DFT results

r²SCAN run on CrSi2-type TaGe2 finished: unit-cell edge length a = 4.968 angstrom, lattice parameter c = 6.752 angstrom, calculated density = 11.26 g/cm3, average nearest-neighbor distance = 2.662 angstrom [measured: a = 4.958, c = 6.751 Å (CrSi2 type), density = 11.392 g/cm³ (CrSi2 type, X-ray density)]
PET-OMat-S (machine-learned potential) run on Rh4Fe (space group R-3m) finished: bulk elastic modulus = 174 GPa
PBEsol run on monoclinic Zn2Cd2Se3Te (space group C2, No. 5), +1% biaxial strain in (001), no Poisson relaxation finished: hole effective mass (harmonic mean over directions) = 0.150 m₀, strain energy per atom = 1.623 meV per atom, average in-plane stress (tensile positive) = 1.168 GPa
SevenNet-0+D3(BJ) (machine-learned potential) run on ZrP2O6Cl2 (space group P-3m1) finished: bulk elastic modulus = 35 GPa
PBEsol run on cubic AlLaO3 (space group Pm-3m, No. 221), under biaxial strain of +1% in the (001) plane finished: computed E_g = 3.27 eV [measured: unstrained AlLaO3 (perovskite): band gap = 5.6 eV (d-state bandgap)]
r²SCAN run on anti-La2O3-type Mg3N2, under biaxial strain of +3% in the (11-20) plane finished: computed direct gap E_g,dir = 2.082 eV [measured: unstrained Mg3N2 (Ia-3): band gap = 2.8 eV]
PBEsol run on monoclinic Al3Ru2La3 (space group C2/m, No. 12) finished: elastic Debye temperature θ_D = 263.3 K
CAM-B3LYP run on tetragonal CdRbCl2Br (space group P4/mmm, No. 123) finished: computed E_g = 5.37 eV
PBEsol run on orthorhombic Sc2S2Se (space group Immm, No. 71) (remark: without LO-TO splitting) finished: highest-frequency Γ mode without LO–TO splitting = 327 cm⁻¹
r²SCAN run on tetragonal PdNiFe2 (space group P4/mmm, No. 123) (remark: doubtful) finished: average Fermi velocity = 5.014 10⁵ m/s
PBEsol run on rhombohedral MoCuF6 (space group R-3, No. 148) finished: electronic density of states near the Fermi level (within about 0.2 eV) = 0.747 states/eV per atom, DOS spin polarization near E_F = 100 %
BLYP run on tetragonal FeW4 (space group I4/m, No. 87) (remark: doubtful: it includes the strain energy of another functional's geometry) finished: formation enthalpy = 0.15 eV atom⁻¹
r²SCAN run on TiTaRh5Pt (space group Pmm2) finished: electronic density of states near the Fermi level (within about 0.2 eV) = 0.520 states/eV per atom, Hill-averaged shear modulus G_H = 154.4 GPa, VRH Young's modulus = 389.3 GPa, polycrystalline Poisson's ratio ν (Hill average) = 0.261, polycrystalline P-wave velocity = 5.927 km s⁻¹, transverse elastic wave velocity in the polycrystal = 3.372 km s⁻¹
r²SCAN run on cubic Tl2SbBi (space group F-43m, No. 216) finished: electronic density of states near the Fermi level (within about 0.4 eV) = 0.188 states/eV per atom, energy relative to the P-4m2 ordering = 0.636 meV per atom
PBEsol+SOC run on tetragonal MnSrAs (space group P4/nmm, No. 129), external pressure of 4.5 GPa finished: electronic density of states near the Fermi level (within about 0.2 eV) = 0.456 states/eV per atom, largest local spin magnetic moment μ_spin = 1.883 Bohr magnetons, maximum absolute site-resolved orbital moment m_orb = 0.025 Bohr magnetons
PET-OMat-S (machine-learned potential) run on orthorhombic GeSi4C (space group Imm2, No. 44), +1.6% strain applied along the [010] axis finished: strain energy per atom = 2.506 meV per atom, uniaxial tensile stress (negative in compression) = 2.952 GPa